Computed values

| Compound | Symmetry | Case | experiment | Method | Remark | Result |
|---|---|---|---|---|---|---|
| Fe3H2N3 | P1 | - | - | r2SCAN | - | site magnetic moment (max.) 3.23 μ_B; saturation magnetic polarisation J_s 0.00 T; energy of the lowest non-ferromagnetic order relative to the ferromagnetic state -307 meV per magnetic atom |
| Fe3SiSn | R-3m | - | - | r2SCAN | - | magnetic moment per atom 1.3 μB/atom |
| Y3O5 | C2 | - | - | r2SCAN | the magnetic order is undecided | magnetic moment per atom 0.0 μB/atom |
| OSrTi | C2/m | - | - | r2SCAN | - | ρ_calc 4.83 g/cm3; ΔE vs. competing phases 78 meV atom⁻¹; cohesion energy 5.03 eV per atom; DOS at the Fermi level 0.25 per eV per atom |
| MoN6 | P-3m1 | (0001) face | - | PBEsol | - | WF 5.3 eV |
| Li7S6Ti2 | R-3 | - | - | r2SCAN | - | elastic shear modulus 35 GPa; Young's modulus 88 GPa |
| CaO4Sc2 | Pnma | - | volume 12.20 Å³/atom (diffraction) | r²SCAN+rVV10 | - | volume 12 Å^3/atom |
| Ac2O2Se | I4/mmm | (102) surface | - | r²SCAN+rVV10 | - | E_surf 0.9 J/m² |
| LiPZn | P63/mmc | - | - | r2SCAN | - | relative total energy ΔE of the half-Heusler structure -113 meV atom⁻¹ |
| Au2IrO3 | C2/m | - | - | r2SCAN | the magnetic order is undecided | magnetic moment per atom 0.0 μB/atom |
| As2Se3 | P21/m | - | As2Se3 (amorphous): density 4.62 g/cm³ (bulk glass) | r²SCAN+D4 | - | ρ_calc 5.20 g/cm3; ΔE vs. competing phases 25 meV atom⁻¹ |
| Co3CuO4 | C2/m | - | - | r²SCAN+U | - | magnetic moment per atom 0.2 μB/atom |
| Ag2AlBO4 | P21/c | - | - | r2SCAN | - | ΔH_f -1.9 eV per atom |
| MnScInAlO6 | P3m1 | - | - | HSE06 | - | calculated band gap 2.6 eV |
| Br4KTl | I41/a | - | - | G0W0 with the Bethe-Salpeter equation (from r²SCAN) | - | calculated optical gap E_opt from G_0W_0 plus the Bethe-Salpeter equation 3.04 eV; lowest zero-momentum exciton energy E_X (G0W0/BSE) 3.04 eV; calculated electron–hole binding energy counted in the optical gap E_opt 0.78 eV |
| AgGe4Mn5 | Amm2 | - | - | r2SCAN | - | site magnetic moment (max.) 3.86 μ_B; saturation magnetic polarisation J_s 0.00 T; spin polarization ratio at the Fermi energy (absolute value) 4 %; energy of the lowest non-ferromagnetic order relative to the ferromagnetic state -31 meV per magnetic atom |
| BPTeSe3 | P-1 | - | - | r²SCAN+rVV10 | - | ΔH_f -0.1 eV per atom |
| Ti16CrAl15 | P4/mmm | double counting: fixed, bands: pbesol, kelvin: 600 | - | PBEsol+DMFT at 600 K with a fixed double counting | - | DMFT magnetic-ion character of the band-edge states (lesser of the two edge values, 0 if there is no gap or a broad band defines it) 0.00 % |
| Ge3Nb2Zr3 | P63/mcm | - | - | r2SCAN | - | magnetic moment per atom 0.0 μB/atom |
| BiGaO3 | Pmc21 | - | - | r2SCAN | - | ΔH_f -1.6 eV per atom |
| Al3GaN4 | Pm | - | - | HSE06 | - | ΔH_f -1.3 eV per atom |
| Mg2CrAu | P21/m | - | - | r2SCAN | - | volume 18 Å^3/atom |
| LaN6NbTa2 | C2/m | - | - | r2SCAN | - | ΔH_f -1.2 eV per atom |
| As2Ge4MnSr3 | P-3m1 | - | - | r2SCAN | - | elastic shear modulus 21 GPa; Young's modulus 55 GPa |